| Crystal | Symmetry | System | Method | Result | measured |
|---|---|---|---|---|---|
| trigonal LiCoScF6 (lithium cobalt scandium fluoride) | P-31c | - | r2SCAN+U | calculated band gap 4.09 eV | - |
| Cu2SiSe3 | Cc | - | GW (G0W0 from r2SCAN) | quasiparticle weight at valence top 0.71; quasiparticle weight at conduction bottom 0.77 | - |
| rhombohedral Y3Sc5S8 (yttrium scandium sulfide) | R-3m | - | DFT (r2SCAN) | interband ε2 (3 eV) 1.2; interband ε2 (5 eV) 4.3 | - |
| trigonal CsCdUBr6 (cesium cadmium uranium bromide) | P312 | - | r2SCAN+U | energy of formation -1.61 eV/atom | - |
| monoclinic Cs2NiPd3F12 (cesium nickel palladium fluoride) | C2/m | - | hybrid DFT (HSE06) | calculated band gap 2.38 eV | - |
| orthorhombic IrZn2 intermetallic | Cmcm | - | DFT (r2SCAN) | mean Bader charge (Ir) -0.91 e; mean Bader charge (Zn) 0.46 e | - |
| hexagonal LaPtSi (lanthanum platinum silicide) | P-6m2 | - | DFT (r2SCAN) | colour CIELAB (L*) 77; colour CIELAB (a*) 4; colour CIELAB (b*) 19; colour CIELAB (C*) 19 | - |
| tetragonal YCoSiN | P4/nmm | - | DFT (r2SCAN) | states at the Fermi level 0.45 per eV per atom | - |
| Ba2RhN | P4/mmm | - | r2SCAN+rVV10 | elastic constant (C11) 88.3 GPa; elastic constant (C12) 21.1 GPa; elastic constant (C13) 18.4 GPa; elastic constant (C33) 245 GPa; elastic constant (C44) 9.0 GPa; elastic constant (C66) 19.6 GPa | - |
| orthorhombic C6H4Cl2N2NiS | Pmma | - | hybrid DFT (HSE06) | calculated least direct gap 2.98 eV | - |
| Zr2AlC MAX phase | P63/mmc | - | DFT (r2SCAN) | absorption of a small sphere in water (400 to 700 nm) 14 μm²/μm³; absorption of a small sphere in water (700 to 1350 nm) 6.5 μm²/μm³ | - |
| tetragonal NiPdSn4 intermetallic | P4/mmm | 119Sn Mössbauer resonance | DFT (r2SCAN) | isomer shift against CaSnO3 or SnO2 (Sn) 2.10 mm/s; quadrupole splitting (Sn) 0.14 mm/s; field gradient Vzz (Sn) -1.51 ×10²¹ V/m²; field gradient's asymmetry (Sn) 0.93 | - |
| orthorhombic Zr3Ir4Ge2Si2 | Immm | - | DFT (r2SCAN) | nearest neighbours (Ir–Ge) 2.43 Å; nearest neighbours (Ir–Si) 2.46 Å; nearest neighbours (Zr–Ge) 2.86 Å; nearest neighbours (Zr–Si) 2.86 Å | - |
| Cs2Cd2SeS2 | C2/m | - | r2SCAN+rVV10 | hole mass (along b) 0.51 m_e; hole mass (at 15° from the normal to the ab plane) 5.9 m_e | - |
| VNi2Pt2 | C2/m | - | DFT (r2SCAN) | mean Bader basin volume (V) 9.0 Å³; mean Bader basin volume (Ni) 10.8 Å³; mean Bader basin volume (Pt) 17.0 Å³ | - |
| orthorhombic Ba3In9Sn2 intermetallic | Immm | - | DFT (r2SCAN) | permittivity at 633 nm (ε1) -6.6; permittivity at 633 nm (ε2) 23 | - |
| cubic LuScNi4 intermetallic | F-43m | - | DFT (r2SCAN) | interband ε2 (3 eV) 11; interband ε2 (5 eV) 8.3 | - |
| tetragonal Pt4InP (platinum indium phosphide) | P4/mmm | - | DFT (r2SCAN) | energy of formation -0.45 eV/atom | - |
| monoclinic CsVP2O7 | P2_1/c | - | r2SCAN+U | bulk over shear modulus 1.46; longitudinal sound speed 5.66 km/s; transverse sound speed 3.39 km/s; mean sound speed 3.75 km/s; Debye temperature 460 K; minimum lattice thermal conductivity 1.2 W/(m K) | - |
| monoclinic NiRuIr3 intermetallic | P2_1/m | 99Ru Mössbauer resonance | DFT (r2SCAN) | isomer shift against Ru metal (Ru) -0.14 mm/s; quadrupole coupling (Ru) 0.16 mm/s; field gradient Vzz (Ru) 2.06 ×10²¹ V/m²; field gradient's asymmetry (Ru) 0.38 | - |
| tetragonal YSeF | P4/nmm | - | r2SCAN shifted to the HSE06 gap | calculated onset above band gap 0.36 eV; onset of direct absorption at 10 per μm 3.79 eV; direct absorption at 589 nm 0.55 per μm; efficiency of an ideal solar cell 0.5 μm thick by direct absorption 16.5 % | - |
| orthorhombic CsDy2Cu3S5 (cesium dysprosium copper sulfide) | Cmcm | - | DFT (r2SCAN) | volume 21.1 Å³/atom | volume = 21.55 Å³/atom (diffraction) |
| tetragonal BaCaBi intermetallic | P4/nmm | - | r2SCAN+rVV10 | quadrupole coupling size (Ca) 0.892 MHz; highest NQR line (Ca) 0.191 MHz; field gradient Vzz (Bi) 13.1 ×10²¹ V/m²; field gradient's asymmetry (Bi) 0.00; quadrupole coupling size (Bi) 133 MHz; highest NQR line (Bi) 22.2 MHz | - |
| monoclinic AgInZrSe3 (silver indium zirconium selenide) | P2_1/m | - | hybrid DFT (HSE06) | calculated band gap 0.79 eV | - |